Computed values

| Compound | Symmetry | Case | lab value | Functional | Remark | Calculated bandgap energy [eV] |
|---|---|---|---|---|---|---|
| ScCu2InO4 | P-3m1 | +2% uniaxial strain along [1-100] | - | HSE | - | 1.92 |
| trigonal ruthenium palladium iridium silicide (RuPdIrSi₆) | #156 | - | - | GGA-PBE | - | 0.00 |
| rhombohedral indium aluminum selenide (InAlSe₃) | #161 | - | - | r2SCAN+D3(BJ) | - | 0.55 |
| hexagonal tungsten hafnium sulfide (WHfS₄) | #187 | +1.6% biaxial strain in the (0001) plane, other dimensions held | - | GGA-PBE | - | 0.00 |
| In2Ga3AlP6 | Cm | -1.5% uniaxial strain along [010] | - | PBE0@PBE | - | 2.70 |
| orthorhombic BiBrSe | #62 | - | optical gap = 1.54 eV (light polarised E perpendicular to c) | HSE06@PBE | doubtful: the k-points may have missed a band edge, or a crossing of bands | 2.05 |
| marcasite-type RuSb2 | Pnnm | - | band gap = 0.29 eV (orthorhombic marcasite-type, single crystal, electrical resistivity) | GGA-PBE | doubtful: so small a gap may close between the k-points | 0.07 |
| Hf3SiO8 | Immm | -2.25% biaxial strain in the (100) plane | - | HSE06@PBE | - | 4.65 |
| rhombohedral BCl₂KO₃Zn₂ | #155 | - | optical gap = 6.39 eV (UV absorption) | HSE06@PBE | - | 5.72 |
| tetragonal yttrium niobium oxide (YNbO₄) | #115 | - | YNbO4 (C2/c): band gap = 4.1 eV (powder, absorption edge and luminescence excitation) | GW (G₀W₀@PBE) | - | 2.85 |
| cubic copper oxide (Cu₂O) | #224 | +2.4% biaxial strain in the (001) plane | unstrained Cu2O (Pn-3m): band gap = 2.17 eV (300 K, direct) | GW (G₀W₀@PBEsol) | - | 0.91 |
| monoclinic GeO₈Si₂Sn | #5 | - | - | HSE06@PBE | - | 5.16 |
| Fe3GaBi | R-3m | - | - | GGA-PBEsol | - | 0.00 |
| orthorhombic AlCu intermetallic | #59 | +2.4% biaxial strain in the (010) plane | unstrained AlCu (C2/m): band gap = 0 eV (metallic, no gap) | GGA-PBEsol | - | 0.00 |
| rhombohedral lithium niobium chloride (LiNbCl₆) | #148 | -1.6% uniaxial strain along [0001] | - | vdW-DF | - | 1.99 |
| Cd2PtZn | P4/mmm | -3.6% biaxial strain in the (001) plane | - | rSCAN | - | 0.00 |